DFT results

| Formula | Space group | Case | experiment | Theory | Result |
|---|---|---|---|---|---|
| rock-salt potassium chloride | - | - | band gap 8.5 eV | GW (G0W0 from PBE) | calculated band-gap energy 8.05 eV |
| SnGeO4 | Cmmm | - | - | GLLB-SC | calculated band-gap energy 2.98 eV |
| HfTiO4 | Pmmm | -3.6% uniaxial strain along [100] | - | DFT-PBEsol | hole effective mass (harmonic mean over directions) 3.112 m₀; strain energy Es 18.99 meV per atom; stress along the uniaxial loading direction (positive for tension) -14.83 GPa |
| cesium iodide (CsI) | Fm-3m | +3% equibiaxial strain in (001) | - | PBE+D3(BJ)+SOC | minimum optical phonon frequency ω_min at the Γ point (imaginary modes negative) 51.90 cm^-1 |